First-principles data

crystal  space group  case  method  remark  result  lab value
Bi2Te3-type In2Te3  R-3m  sheet, 3 layers  PBE+D3(BJ)  -  work function 5.2 eV  -
NaCl-type SnSe(001) slab  -  15.0 Å film  DFT (r2SCAN)  -  surface energy 0.2 J/m2  -
CoBr3  P63/mcm  -  hybrid DFT (HSE06)  -  calculated band gap 2.2 eV  -
TiSe  Pnma  Sn substituting for Ti, 25% Sn  DFT (PBEsol)  -  lattice constant a 6.800 Å; lattice constant b 3.413 Å; lattice constant c 6.531 Å; mean distance from the doped site to its 8 nearest neighbours 2.978 Å; change in volume per atom 12.50 %  -
ZrHfO4  C2/m, No. 12  -  HSE06@PBE  -  calculated band gap 6.1 eV  -
AlGaAs2  Cm  Ge substituting for Ga (site 3 of 3), 1 in 9  DFT (PBEsol)  -  lattice constant a 14.93 Å; lattice constant b 4.035 Å; lattice constant c 9.575 Å; mean distance from the doped site to its 4 nearest neighbours 2.503 Å; change in volume per atom 0.691 %  -
α-Al2O3  R-3c, No. 167  -  r2SCAN+rVV10  -  energy of formation -3.4 eV/atom  formation enthalpy -1675.7 kJ/mol (α)
ZnTe  F-43m, No. 216  -  Stillinger-Weber (force field)  -  volume 28 Å³/atom  volume 28.22 Å³/atom (diffraction)
t-HfO2  -  Cu_Hf, 1 in 8  DFT (PBE)  -  lattice constant a 3.614 Å; lattice constant c 5.110 Å; mean distance from the doped site to its 4 nearest neighbours 1.959 Å; change in volume per atom -1.872 %  -
hcp Cd  -  Au_Cd, 1 in 36  DFT (PBEsol)  -  substitution energy -0.4 eV  -
BeSnS2  Cm, No. 8  2D slab, 3 layers  PBE+D3  doubtful  electron affinity 4.5 eV  -
Ge5Si(010) slab  Imm2, No. 44  12.1 Å film, hydrogen-capped  DFT (LDA)  -  ionization energy 4.4 eV  -